Calculated properties

| Crystal | Space group | System | Functional | Result | measured |
|---|---|---|---|---|---|
| hexagonal U-Ni-Zn-Sn compound U₂NiZnSn₂ | P-6m2, no. 187 | - | r2SCAN meta-GGA | density of electronic states g(E) within roughly 0.2 eV on either side of the Fermi level 0.818 states/eV per atom; spin polarization P close to the Fermi level 38.30 %; maximum spin magnetic moment on a single atom 2.838 Bohr magnetons | - |
| orthorhombic MgV₂S₄ (magnesium vanadium sulfide) | Pnnm, no. 58 | - | DFT (PBEsol) | hole effective mass (harmonic mean over directions) 0.969 m₀ | - |
| orthorhombic Ni-Ru-Cu compound NiRuCu₃ | Imm2, no. 44 | +1.12% shear strain between [010] and [100] | r2SCAN+rVV10 | computed band gap 0.00 eV | - |
| Sc5Ag4Al | P4/mmm | -0.75% biaxial strain in the (100) plane | HSE06 hybrid DFT | density of electronic states g(E) within roughly 0.2 eV on either side of the Fermi level 0.534 states/eV per atom; elastic strain energy 0.712 meV per atom; average in-plane stress (tensile positive) -0.608 GPa | - |
| rhombohedral Ti₃PtS₈ (titanium platinum sulfide) | R-3m, no. 166 | at 4.5 GPa | r2SCAN+D3(BJ) | cell parameter a 6.669 Å; c-axis lattice parameter 16.74 Å; D_calc 4.598 g/cm^3; avg. NN distance r_NN 2.388 Å; shortest center-to-vertex distance in the Pt coordination polyhedron 2.390 Å; maximum first-shell bond length around platinum 2.390 Å | - |
| orthorhombic Cd₄SSe₂Te | Pmm2, no. 25 | at 2 GPa | mBJ | electron effective mass 0.18 m₀ | - |
| L11 AgSbTe₂ | - | - | DFT-LDA | density of electronic states g(E) within roughly 0.2 eV on either side of the Fermi level 0.293 states/eV per atom; avg. Fermi velocity v_F 7.245 10⁵ m/s | - |
| Z phase (CrNbN) | - | - | r2SCAN meta-GGA | V/N 11.1 A^3/atom | volume 11.36 Å³/atom (diffraction) |